DFT results

Zr$_{5}$Pb$_{3}$Se (No. 193) was studied in r2SCAN, where its atomic volume equals 22.4 Å³ per atom. AuRh$_{2}$Te$_{4}$ (No. 12) was studied in r2SCAN, where its atomic volume equals 24.3 Å³ per atom. Within r2SCAN+rVV10, RbHoGeS3 (P21/m) is found to have an atomic volume of 27.3 Å³ per atom. Within r2SCAN+rVV10, RbEuAsS3 (P21/c) is found to have an atomic volume of 26.2 Å³ per atom. In experiments on it, the volume is 26.42 Å³/atom (100 K, diffraction). Within r2SCAN, Co2Ni5Pt5 (C2/m) is found to have an atomic volume of 12.8 Å³ per atom. Within r2SCAN, CaY$_{2}$Cu$_{3}$ (No. 123) is found to have an atomic volume of 21.2 Å³ per atom. Ti5Sn2C3 (R-3m) was studied in r2SCAN, where its atomic volume equals 13.9 Å³ per atom. TiNbIr$_{2}$ (No. 123) was studied in r2SCAN, where its atomic volume equals 15.4 Å³ per atom. Within r2SCAN, Nd$_{3}$Os$_{4}$Ge$_{13}$ (No. 223) is found to have an atomic volume of 19.0 Å³ per atom. Within r2SCAN+U, Ba$_{7}$Ca$_{2}$Mn$_{3}$Cr$_{2}$O$_{20}$ (No. 12) is found to have an atomic volume of 14.8 Å³ per atom. Within r2SCAN, Na4Pm3YS8 (R-3m) is found to have an atomic volume of 23.7 Å³ per atom. Within r2SCAN, Ca2AlSi2 (Immm) is found to have an atomic volume of 21.7 Å³ per atom.